First-principles data

We ran rev-vdW-DF2 on beta-PbO in Pbcm and found that its volume is 19.6 Å³ per atom. When it is measured, the volume is 19.30 Å³/atom (diffraction).
We ran PET-OMat-S (machine-learned potential) on rhombohedral BiI6InNa2 in R3 and found that its volume is 43.5 Å³ per atom.
We ran HSE06 hybrid DFT on tetragonal calcium peroxide in I4/mmm (pressurized to 12 GPa) and found that its volume is 10.9 Å³ per atom.
We ran OFR2 on Ni2PdSn2 in P3m1 and found that its volume is 16.1 Å³ per atom.
When monoclinic ordered Cd2Sn0.5Si0.5O4 in P2/m (pressurized to 1.5 GPa) is calculated with optB88-vdW, the volume is 12.2 Å³ per atom.
When zincblende zinc polonide is calculated with r2SCAN meta-GGA, the volume is 31.6 Å³ per atom. In the lab, it shows a volume of 31.39 Å³/atom (diffraction).
When orthorhombic AlCu3Pt2TaTi in Pmm2 (biaxially strained by -3% in the (001) plane) is calculated with MACE-MPA-0 (machine-learned potential), the volume is 14.3 Å³ per atom.
We ran SevenNet-l3i5 (machine-learned potential) on tetragonal Cu2Fe2O5S2Sr3 in I4/mmm and found that its volume is 14.9 Å³ per atom.
When rhombohedral Al6HfSc3Zn2 in R3m is calculated with r2SCAN meta-GGA, the volume is 17.3 Å³ per atom.
When trigonal ordered Ba1.5Ca0.5PbO4 in P-3m1 is calculated with GGA-PBEsol, the volume is 18.2 Å³ per atom.
We ran r2SCAN meta-GGA on AuPb in P21/m and found that its volume is 24.3 Å³ per atom.
When CdHgSe2 in P4/mmm is calculated with GGA-PBEsol, the volume is 22.5 Å³ per atom.
We ran PET-OMat-S (machine-learned potential) on monoclinic HfO5W in Pm and found that its volume is 13.3 Å³ per atom.
We ran PET-MAD-S 1.6 (machine-learned potential) on cubic Ga3Y in Pm-3m and found that its volume is 19.3 Å³ per atom.
When BaYCo2O5 in P4/mmm (spins ferromagnetic) is calculated with GGA-PBEsol (remark: doubtful), the volume is 11.6 Å³ per atom. Experimentally, BaYCo2O5 (P4/mmm) has a volume of 12.61 Å³/atom (diffraction).
We ran GGA-PBEsol on monoclinic AsCdSbSn in Cc (+1% [001] uniaxial strain) and found that its volume is 31.1 Å³ per atom.